r²SCAN predicts that SnSi3CGe3 (Pmm2) (-2.4% biaxial strain parallel to (001)) has a lattice constant a of 3.668 Å, a lattice constant b of 7.525 Å, a lattice constant c of 5.440 Å, a density of 4.787 g/cm³, a mean distance to the nearest neighbour of 2.195 Å and a shortest distance from Sn to its first shell of neighbours of 2.517 Å.
PBEsol predicts that Al4PAsSb2 (Cm) (+1% biaxial strain parallel to (100)) has a lattice constant a of 13.74 Å, a lattice constant b of 4.190 Å, a lattice constant c of 7.253 Å, a density of 3.695 g/cm³, a mean distance to the nearest neighbour of 2.481 Å and a shortest distance from As to its first shell of neighbours of 2.463 Å.
PBE predicts that Co21B6Sn2 (Fm-3m) has a lattice constant a of 10.56 Å. As measured, it has a = 10.601 Å (Cr23C6 type (tau)).
PBE+U predicts that CrTiMgO5 (P-1) has a lattice constant a of 5.276 Å, a lattice constant b of 5.975 Å and a lattice constant c of 7.120 Å.
r²SCAN predicts that ZnCd4S3Se2 (R3m) has a lattice constant a of 4.150 Å, a lattice constant c of 51.42 Å, a density of 4.995 g/cm³, a mean distance to the nearest neighbour of 2.529 Å, a shortest distance from Se to its first shell of neighbours of 2.446 Å and a longest distance from Se to its first shell of neighbours of 2.637 Å.
PBE predicts that Al2EuSi2 (P-3m1) (uniaxially strained by +0.5% along [0001]) has a lattice constant a of 4.188 Å, a lattice constant c of 7.037 Å, a density of 4.072 g/cm³, a mean distance to the nearest neighbour of 2.628 Å, a shortest distance from Al to its first shell of neighbours of 2.521 Å and a longest distance from Al to its first shell of neighbours of 2.590 Å. Experimentally, unstrained Al2EuSi2 (P-3m1) has a = 4.18, c = 7.252 Å (295 K, powder X-ray diffraction).
r²SCAN gives AlBNP (Cm) (uniaxially strained by +0.5% along [001]) a lattice constant a of 12.20 Å, a lattice constant b of 3.149 Å, a lattice constant c of 5.100 Å, a density of 2.852 g/cm³, a mean distance to the nearest neighbour of 1.796 Å and a shortest distance from B to its first shell of neighbours of 1.579 Å.
r²SCAN predicts that C15 Pd2Ca has a lattice constant a of 7.680 Å, a density of 7.417 g/cm³ and a mean distance to the nearest neighbour of 2.872 Å. In the lab, Pd2Ca (Fd-3m) shows a = 7.65 Å (MgCu2 type).
r²SCAN gives NbBiO4 (Cmmm) a lattice constant a of 7.180 Å, a lattice constant b of 7.290 Å, a lattice constant c of 3.242 Å, a density of 7.161 g/cm³ and a mean distance to the nearest neighbour of 2.040 Å. When NbBiO4 (phase not stated) is measured, the density is 7.297 g/cm³ (from XRD lattice parameters).
PBEsol predicts that NiCoB (Fmmm) has a lattice constant a of 4.152 Å, a lattice constant b of 6.935 Å, a lattice constant c of 6.987 Å, a density of 8.480 g/cm³, a mean distance to the nearest neighbour of 2.097 Å and a shortest distance from Ni to its first shell of neighbours of 2.111 Å.
r²SCAN gives ZrTiGe2 (Cmmm) (at p = 5 GPa) a lattice constant a of 3.806 Å, a lattice constant b of 4.781 Å, a lattice constant c of 7.463 Å, a density of 6.954 g/cm³, a mean distance to the nearest neighbour of 2.629 Å and a mean distance from the Zr site to its 12 nearest neighbours of 2.965 Å.
r²SCAN gives Ti2ZrHfGe2Si6 (C2) a lattice constant a of 8.792 Å, a lattice constant b of 8.561 Å, a lattice constant c of 4.984 Å, a density of 6.013 g/cm³, a mean distance to the nearest neighbour of 2.606 Å and a β of the conventional cell of 90.12 °.
LDA gives Ga4P3As (P-4m2) a lattice constant a of 3.855 Å, a lattice constant c of 10.88 Å, a density of 4.587 g/cm³, a mean distance to the nearest neighbour of 2.352 Å, a shortest distance from Ga to its first shell of neighbours of 2.344 Å and a longest distance from Ga to its first shell of neighbours of 2.403 Å.
PBE+D3(BJ) gives MoWS2Se2 (P-6m2) a lattice constant a of 3.214 Å, a lattice constant c of 12.41 Å, a density of 7.505 g/cm³, a mean distance to the nearest neighbour of 2.469 Å, a shortest distance from Se to its first shell of neighbours of 2.525 Å and a longest distance from Se to its first shell of neighbours of 2.525 Å.
PBEsol predicts that Cs2PbO3 (Cmc21) (at 1 GPa) has a lattice constant a of 11.21 Å, a lattice constant b of 7.666 Å, a lattice constant c of 6.048 Å, a density of 6.657 g/cm³, a mean distance to the nearest neighbour of 2.373 Å and a shortest distance from Cs to its first shell of neighbours of 2.893 Å. Experiment gives Cs2PbO3 (Cmc21) a = 11.32, b = 7.84, c = 6.05 Å (on the paper's own axes).
LDA gives In2TeS (Fmmm) a lattice constant a of 6.812 Å, a lattice constant b of 11.21 Å, a lattice constant c of 11.28 Å, a density of 6.003 g/cm³ and a mean distance to the nearest neighbour of 2.784 Å.